Cu3PSSe3 (space group Cm) was studied in PET-OMat-S (machine-learned potential), where its lowest ω_opt(Γ) (< 0 if imaginary) equals 64.39 cm⁻¹. CuAgB2S4 (space group I-4) was studied in PBEsol, where its incompressibility equals 116 GPa. Within PBEsol0+SOC, MgCd2SSe2 (space group Immm) is found to have a volume of 21 A^3/atom. Within HSE06, Ba3SrH4N4 (space group Imm2) is found to have a computed band gap of 2.2 eV. Within rSCAN, BaCuSb (barium copper antimonide) (space group P-6m2) is found to have a heat of formation of -0.8 eV per atom. SrNiSi (strontium nickel silicide) (space group P4/nmm) (+1% biaxial strain in the (001) plane) was studied in HISS, where its computed band gap equals 0.0 eV. Within PBE0, NaLiAu2F8 (sodium lithium gold fluoride) (space group C2/m) (+3.6% biaxial strain in the (001) plane, other dimensions held) (remark: without LO-TO splitting) is found to have a highest Γ-point phonon frequency of 606 cm⁻¹. Within r2SCAN, MgGa2 intermetallic (space group P6/mmm) is found to have a product of resistivity and electron mean free path along the c direction of 7.206 10⁻¹⁶ Ω m². Within PET-MAD-S 1.6 (machine-learned potential), GaGe (space group Cm) is found to have a volume of 21 A^3/atom. Within HLE17, ZnGaAlS4 (zinc gallium aluminum sulfide) (space group I-4) is found to have a computed minimum direct band gap of 3.729 eV. Mg2Cd3S2Se3 (space group R3m) was studied in PET-OMAD-S (machine-learned potential) (remark: without LO-TO splitting), where its highest Γ-point phonon frequency equals 353 cm⁻¹. Within PBEsol, LaSnSbO6 (space group P312) is found to have an average electron effective mass of 0.45 m_0. Within r2SCAN, WSiC2 (space group Pmc21) (on the lattice of TiSiC2) is found to have an average DOS within approximately ±0.2 eV of the Fermi level of 0.332 states/eV per atom. Sr4PbS5 (strontium lead sulfide) (space group I4/mmm) was studied in DD-RSH-CAM, where its computed band gap equals 2.3 eV. SrCaMgAsSb (space group Cmc21) was studied in vdW-DF3-opt2, where its average electron effective mass equals 0.29 m_0. Within HSE06, perovskite KZnF3 (space group Pm-3m) is found to have a volume of 14 A^3/atom. In experiments on KZnF3 (Pm-3m), the volume is 13.29 Å³/atom (diffraction).